At the B3LYP level, TaCl3 (tantalum trichloride) (space group C2/m, #12) (remark: it relaxed far from the starting structure) shows an a-axis lattice constant of 6.356 angstrom, a unit-cell edge length b of 10.010 angstrom, a unit-cell edge length c of 10.368 angstrom and a β angle of 99.14 deg. At the optB86b-vdW level, scheelite-type SrMoO4 (space group I41/a) shows an a-axis lattice constant of 5.406 angstrom and a unit-cell edge length c of 11.999 angstrom. Experiment gives SrMoO4 (I41/a) a = 5.39, c = 12.02 Å (tetragonal). At the DFT-HSE06 level, KAg2SbS4 (space group I-42m) shows an a-axis lattice constant of 6.808 angstrom and a unit-cell edge length c of 9.066 angstrom. As measured, it has a = 6.886, c = 8.438 Å (crystal structure determination). At the r2SCAN+rVV10 level, MgCu2 (space group Fd-3m, #227) shows an a-axis lattice constant of 6.933 angstrom. Experimentally, it has a = 7.044 Å (cubic).